Simulation summary

Within r2SCAN, Zr2TiNbC2Si2 (Pmm2) (+1.6% biaxial strain in the (010) plane) is found to have an atomic volume of 15.8 Å^3/atom.

Within PET-MAD-S 1.6 (machine-learned potential), disilver selenide (P212121) is found to have an atomic volume of 20.1 Å^3/atom. In experiments on it, the volume is 19.80 Å³/atom (diffraction).

Within PBE+D3(BJ), Mo1 Re1 Se4 (P-6m2) is found to have an atomic volume of 19.5 Å^3/atom.

K1 Na2 S3 (Amm2) was studied in PBE, where its atomic volume equals 25.9 Å^3/atom.